Simulation summary

Within HSE, calcium tin oxide (R3̄) (biaxial ε_∥ = +2%, (0001) plane) is found to have a calculated band gap of 4.46 eV. In experiments on unstrained CaSnO3 (R-3), the band gap is 4.4 eV (powder, optical absorption).

AgGaSiSe₄ (I4̄) was studied in r2SCAN+SOC, where its calculated band gap equals 2.00 eV. Measurements on AgGaSiSe4 (orthorhombic) find a band gap of 2.63 eV.

Be₂CuGaSe₄ (I4̄2m) was studied in v2-sregTM, where its calculated band gap equals 1.89 eV.

Within OFR2, VWCN (P3m1) (under uniaxial strain of +1.6% in the [112̄0] direction, other dimensions fixed) is found to have a calculated band gap of 0.00 eV.